* Bi2TeO6 (P212121): HSEsol calculated Eg^dir 4.01 eV, calculated energy gap including spin-orbit interaction 3.29 eV, density 7.99 g/cm3
* zinc selenite (Pnma): HSE06 hybrid DFT calculated Eg^dir 5.39 eV, calculated energy gap including spin-orbit interaction 5.17 eV
* Mg2AsCl (R-3m): HSE06+D3 calculated Eg^dir 2.80 eV, density 2.66 g/cm3
* SrCaI4 (P212121): HSE06 hybrid DFT calculated Eg^dir 4.80 eV, calculated energy gap including spin-orbit interaction 4.49 eV
* wurtzite-derived Mg2SbN3 (Cmc21): r2SCANh calculated Eg^dir 2.71 eV, calculated energy gap including spin-orbit interaction 2.71 eV, density 4.39 g/cm3, decomposition energy ΔEd (compound minus competing phases) 6 meV per atom
* Li2Nb4O11 (C2/c): HSE06 hybrid DFT calculated Eg^dir 4.43 eV, calculated energy gap including spin-orbit interaction 4.19 eV, density 4.59 g/cm3, decomposition energy ΔEd (compound minus competing phases) 41 meV per atom
* lanthanum(III) oxide (R-3m): HSE06 hybrid DFT calculated Eg^dir 5.22 eV; vs expt.: La2O3 (C-form, Ia-3): optical gap 5.6 eV (film, onset of strong absorption, UV absorption edge)
* LiSr2TaO5 (Imma): HSEsol calculated Eg^dir 2.36 eV, density 6.21 g/cm3, decomposition energy ΔEd (compound minus competing phases) 91 meV per atom
* ZrSeS (Imma): r2SCAN+rVV10 calculated Eg^dir 0.28 eV
* LiMg10O9(OH)F2 (R-3m): HSE06 hybrid DFT calculated Eg^dir 6.41 eV
* thorium ditelluride (P-3m1): HSE06 hybrid DFT calculated Eg^dir 2.25 eV, calculated energy gap including spin-orbit interaction 1.74 eV
* Sr3PtSn2O9 (P21/c): HSE06 hybrid DFT calculated Eg^dir 2.80 eV
* BiSbTe3 (P2/m): HSE06 hybrid DFT calculated Eg^dir 0.48 eV, calculated energy gap including spin-orbit interaction 0.16 eV
* Ra3BiI3 (Pm-3m): HSE06 hybrid DFT calculated Eg^dir 1.41 eV, calculated energy gap including spin-orbit interaction 0.97 eV
* Cu2Ga3Al3TeS9 (P1): HSE06 hybrid DFT calculated Eg^dir 2.67 eV, calculated energy gap including spin-orbit interaction 2.66 eV
* Ba4NiSe3 (I4/mmm): HSE06 hybrid DFT calculated Eg^dir 1.74 eV, calculated energy gap including spin-orbit interaction 1.70 eV
* BiHgF8 (P-1): HSE06+D3 calculated Eg^dir 3.12 eV, calculated energy gap including spin-orbit interaction 2.96 eV, density 5.58 g/cm3, decomposition energy ΔEd (compound minus competing phases) 30 meV per atom
* Al6ON5Cl (Cc): HSE06 hybrid DFT calculated Eg^dir 3.88 eV
* MoO(OH) (Pnma): r2SCAN+U calculated Eg^dir 3.59 eV, calculated energy gap including spin-orbit interaction 3.51 eV
* Bi2O2(TeO3) (Aem2): HSE06 hybrid DFT calculated Eg^dir 3.14 eV, calculated energy gap including spin-orbit interaction 3.07 eV; vs expt.: band gap 3.21 eV
* Na2CN2 (C2/m): HSE06 hybrid DFT calculated Eg^dir 4.73 eV
* Tl2CdO2 (R-3m): HSEsol calculated Eg^dir 2.05 eV, density 9.39 g/cm3, decomposition energy ΔEd (compound minus competing phases) 22 meV per atom
* RaCl2 (Fm-3m), no spin: r2SCAN+rVV10 calculated Eg^dir 5.75 eV
* BaSrSiO4 (Pnma): HSE06 hybrid DFT calculated Eg^dir 6.54 eV
* NaHg2AlO4 (P2/c): HSE06 hybrid DFT calculated Eg^dir 3.59 eV
* Ca3ZnO4 (I-43m): HSE06 hybrid DFT calculated Eg^dir 4.93 eV
* CdZnGaAsS2 (P3m1): HSE06 hybrid DFT calculated Eg^dir 1.58 eV
* orthorhombic Y2W3O12 (Pbcn): r2SCAN+U calculated Eg^dir 5.21 eV
* MgZrN2 (R-3m): r2SCANh calculated Eg^dir 3.17 eV, calculated energy gap including spin-orbit interaction 2.06 eV, density 5.22 g/cm3, decomposition energy ΔEd (compound minus competing phases) 12 meV per atom
* K2Sb4O11 (Pmma): HSE06 hybrid DFT calculated Eg^dir 3.70 eV
* BiInS (C2/m): HSE06 hybrid DFT calculated Eg^dir 0.79 eV
* GaAl3O6 (C2/m): HSE06 hybrid DFT calculated Eg^dir 5.81 eV; vs expt.: GaAl3O6 (alloy, R-3c): band gap 7.88 eV (film, XPS energy-loss onset)